Calculated properties

Ag-Li-Al-Sn compound AgLi5AlSn (R3m, No. 160) by PET-OMat-S (machine-learned potential) → E_f -0.3 eV/atom
Ta2ZrCN2 (Cm, No. 8) by PW91 (remark: doubtful: it includes the strain energy of another functional's geometry) → E_f -1.0 eV/atom
wurtzite ZnSe (P6_3mc, No. 186), B4-type starting model by PBEsol → calculated direct gap Eg,dir 1.275 eV [measured: band gap = 2.8 eV (wurtzite, 300 K, direct)]
HfZrCN (R3m, No. 160), -2.4% biaxial strain parallel to (0001) by MACE-MPA-0 (machine-learned potential) → cell volume per atom 12 Å³ per atom
Ca2TiVO6 (P4/mmm) by PBEsol (remark: doubtful) → density of states at the Fermi level 0.271 states/eV per atom, maximum local spin moment 0.339 Bohr magnetons
Sc2O2S (P6_3/mmc, No. 194), +1% uniaxial strain parallel to [1-100] by rSCAN → CBM effective mass 0.79 m₀
Si2GeO6 (C222, No. 21), -1% biaxial strain parallel to (010) by LDA → E(ε) − E(0) 1.609 meV atom⁻¹, mean biaxial stress (tension positive) -1.675 GPa
ordered GaSe0.5S0.5, two-dimensional structure, under an in-plane biaxial strain of +4% by PBE → ⟨dNN⟩ 2.471 angstrom, thickness between the outermost atoms 4.612 angstrom, smallest first-neighbour distance of selenium 2.518 angstrom, maximum first-shell bond length around selenium 2.518 angstrom
ε-Fe by RPBE → cell volume per atom 11 Å³ per atom [measured: Fe (Im-3m): volume = 11.84 Å³/atom (diffraction)]
MoW2Se6, sheet by PBEsol (remark: without LO-TO splitting) → highest optical phonon frequency at Γ 338 1/cm
Bi-IV, -1% biaxial strain parallel to (001) by PET-OMat-S (machine-learned potential) → cell volume per atom 32 Å³ per atom [measured: unstrained Bi (R-3m): volume = 35.07 Å³/atom (78 K, diffraction)]
vanadium oxide (VO2) (Fm-3m, No. 225), under 3 GPa by CHGNet 0.3.0 (machine-learned potential) → enthalpy relative to anatase 221.2 meV atom⁻¹
YSc2GaN4 (R3m) by PBE → calculated VBM–CBM gap 0.6 eV
lanthanum iodide (LaI2), two-dimensional structure, under an in-plane biaxial strain of +1.6% by r²SCAN → work function 3.8 eV
magnesium iridium arsenide (MgIrAs2) (R3m, No. 160) by optB88-vdW → DOS within ~0.2 eV of EF 0.540 states/eV per atom, mean magnitude of the group velocity on the Fermi surface 4.654 10⁵ m/s
In2GeSiO7 (Cm, No. 8), -1.5% uniaxial strain parallel to [100] by PBE0@PBE → calculated VBM–CBM gap 5.0 eV
HfTiSnSiO8 (I-4m2, No. 119), under 4 GPa by PBEsol → lattice parameter a 6.457 angstrom, lattice constant c 6.404 angstrom, mass per unit volume 6.233 g cm⁻³, ⟨dNN⟩ 1.808 angstrom, smallest first-neighbour distance of oxygen 1.631 angstrom, maximum first-shell bond length around oxygen 1.914 angstrom
tin platinum sulfide (Sn3PtS8) (R-3m, No. 166) by vdW-DF → mh* (harmonic average over directions) 1.853 m₀
NiAl2 (I4/mmm), +2.25% shear strain between [001] and [100] by PBEsol → ⟨dNN⟩ 2.520 angstrom, smallest first-neighbour distance of aluminum 2.515 angstrom, maximum first-shell bond length around aluminum 2.729 angstrom
chromium titanium molybdenum nitride (CrTi3MoN5) (I4mm, No. 107) by PET-OMat-S (machine-learned potential) (remark: not the ground state) → bulk elastic modulus 267 GPa
CdI2-type FeCl2, -2% biaxial strain parallel to (0001) by LDA → calculated VBM–CBM gap 0.0 eV
Mg2SnSiN4 (I-4, No. 82), +1.6% uniaxial strain parallel to [001] by PBE → cell volume per atom 13 Å³ per atom
hafnium titanium tantalum nitride (HfTiTaN3) (P-3m1, No. 164), P-3m1 ordered phase, 0% dissimilar pairs by r²SCAN → cell volume per atom 11 Å³ per atom
thallium scandium telluride (TlScTe2) (P4/mmm, No. 123) by PET-OMat-S (machine-learned potential) → E_f -0.4 eV/atom